Calculated properties

Au3 Cu3 Hf3 Ti2 Zr1 (Cmm2), uniaxial [001] strain of +1.2% / HISS / calculated band gap 0.00 eV
In1 O1 Sc1 Se2 (P4/nmm) / r²SCAN / density 5.364 g/cm³ / mean distance to the nearest neighbour 2.412 Å / lattice constant a 3.668 Å / lattice constant c 15.36 Å / mean distance from the Sc site to its 4 nearest neighbours 2.095 Å
CsSrAlI6 (P312) / PBEsol / volume 49.0 Å³/atom
normal spinel MgAl₂O₄, uniaxial [111] strain of +2.4% / PBEsol (remark: without LO-TO splitting) / highest zone-center phonon frequency 730 cm-1; vs measured: unstrained MgAl2O4 (cubic spinel, Fd-3m): highest zone-centre phonon 768 cm⁻¹ (single crystal, confocal Raman)
In2AlPSb2 (I-4m2) / PBEsol / shear modulus (Hill average) 26.39 GPa / Young's modulus (Hill average) 67.87 GPa / elastic constant C11 94.01 GPa / elastic constant C12 23.83 GPa / elastic constant C13 40.73 GPa
2H-MoTe2 (P63/mmc) / PBEsol on HSE06 bands+SOC / hole mobility at 300 K (mean over directions) 93.20 cm²/(V s) / hole mobility at 300 K (in the basal plane) 114.5 cm²/(V s) / hole mobility at 300 K (along c) 50.67 cm²/(V s) / hole mobility at 300 K (in the strained plane, on average) 114.5 cm²/(V s) / hole mobility at 300 K (normal to the strained plane) 50.67 cm²/(V s)
K1 Rb1 Se2 Zn1 (Ima2) / HSE06 / formation energy -1.16 eV/atom
InAl3AsPSb2 (Cm) / PBEsol / Vickers hardness (empirical estimate) 4.497 GPa / longitudinal speed of sound in a polycrystal 4.815 km/s / transverse speed of sound in a polycrystal 2.633 km/s / elastic Debye temperature 293.8 K